At the SCAN level, GaMn in Pm-3m (remark: not the ground state) shows a highest spin magnetic moment among all atomic sites of 3.338 μ_B.

At the PBEsol level, Mg2CdZn3Te6 in P3m1 shows a V/N of 31 A^3/atom.

At the PBE level, wurtzite HgSe shows a formation energy of -0.2 eV per atom. Experimentally, HgSe (sphalerite, F-43m) has a formation enthalpy of -58.6 kJ/mol.

At the PBE+D3(BJ) level, trigonal Pt1 S4 Sn1 in P3m1, #156 (+0.8% (0001) biaxial strain) shows a lowest Γ-point phonon frequency excluding acoustic modes (imaginary reported as negative) of 29.77 cm^-1, an average high-frequency dielectric constant of 11.14 and a directionally averaged long-wavelength refractive index of 3.338.

At the LAK level, ZrTi2N3 in I4/mmm shows a N(E) within ~0.2 eV of EF of 0.383 states/eV per atom.

At the PBE level, orthorhombic Fe2 Ge2 Rh1 Tb1 in Cmmm, #65 shows an a-axis length of 5.177 angstrom, a length of lattice vector b of 9.610 angstrom and a cell parameter along the c axis of 3.800 angstrom.

At the HSE06@PBE level, CsMgF3 in Pm-3m shows a computed bandgap energy of 8.8 eV.

At the EAM (force field) level, orthorhombic Ta1 W1 in Cmmm, #65 (-2.25% uniaxial strain parallel to [001]) shows a strain-induced change in total energy of 7.722 meV atom⁻¹ and an applied uniaxial stress (σ > 0 for tension) of -6.474 GPa.

According to HSE06, rhombohedral Ge1 Si6 in R3m, #160 has a computed smallest direct gap of 2.070 eV.

According to LDA, tetragonal Na3 P1 S4 in P-42_1c, #114 (external pressure of 3 GPa) has an a-axis length of 6.593 angstrom, a cell parameter along the c axis of 6.687 angstrom, a crystallographic density Dx of 2.608 g/cm3 and an avg. NN distance rNN of 2.295 angstrom. In the lab, Na3 P1 S4 (cubic, I-43m) at ambient pressure shows a density of 2.2 g/cm³ (approximate value). In the lab, Na3 P1 S4 (tetragonal, P-421c) at ambient pressure shows a = 6.952, c = 7.076 Å.

According to SevenNet-l3i5 (machine-learned potential), o-HfO2 in Pca2_1, #29 has a V/N of 11 A^3/atom. When HfO2 (P21/c) is measured, the volume is 11.53 Å³/atom (diffraction).

At the PBE level, orthorhombic Ca2 O6 Sc1 Ta1 in Pmm2, #25 shows a formation energy of -3.1 eV per atom.

According to PBE, tetragonal As2 Ca1 Pd2 in I4/mmm, #139 (+3% (001) biaxial strain) has a computed bandgap energy of 0.0 eV. When unstrained As2 Ca1 Pd2 (I4/mmm) is measured, the band gap is 0 eV (a metal, no gap).

According to PET-OMat-S (machine-learned potential), NbTi2C2Si in P-6m2 has a lowest Γ-point phonon frequency excluding acoustic modes (imaginary reported as negative) of 82.71 cm^-1.

According to PBE, monoclinic Cd2 Mg1 S4 Sn1 in C2/m, #12 (external pressure of 12 GPa) has a V/N of 18 A^3/atom.

At the B3LYP level, trigonal La1 O3 Sc1 in P3m1, #156 shows a computed smallest direct gap of 5.704 eV. Experimentally, La1 O3 Sc1 (Pnma) has a band gap of 6.0 eV (onset of optical conductivity).

At the rSCAN level, a free-standing 2D crystal of Bi1 In1 S1 Te2 (remark: doubtful) shows an electron affinity χ of 5.0 eV.

According to GW (G₀W₀@PBE), trigonal Al2 In1 Sb3 in P3m1, #156 (+1% axial strain along [0001] at fixed cross-section) has a computed smallest direct gap of 1.156 eV.

According to r2SCAN, monoclinic Ga1 N4 Sc1 Y2 in Cm, #8 has a V/N of 13 A^3/atom.

At the MACE-MPA-0 (machine-learned potential) level, rhombohedral ordered Mg0.4Zn0.6O in R3m, #160 (external pressure of 1.5 GPa) shows a V/N of 12 A^3/atom.

According to MACE-MPA-0 (machine-learned potential), V4ZnC3 in P63/mmc has a lowest Γ-point phonon frequency excluding acoustic modes (imaginary reported as negative) of 59.35 cm^-1.

At the HSE06@PBE level, wurtzite ZnO in P6_3mc, #186 (+0.75% (0001) biaxial strain) shows a computed smallest direct gap of 2.582 eV. Measurements on unstrained ZnO (P63mc) find a band gap of 3.2 eV (300 K).

According to PBE, Pb2NbSnO6 in P4/mmm has a formation energy of -1.7 eV per atom.

At the PBE level, TaGe2 in Pnma shows a crystallographic density Dx of 10.50 g/cm3, an avg. NN distance rNN of 2.653 angstrom, an a-axis length of 6.547 angstrom, a length of lattice vector b of 3.501 angstrom, a cell parameter along the c axis of 9.006 angstrom and a Ta-site bond length averaged over the 9 nearest neighbours of 2.766 angstrom. In experiments on TaGe2 (CrSi2 type, P6222), the density is 11.392 g/cm³ (X-ray density).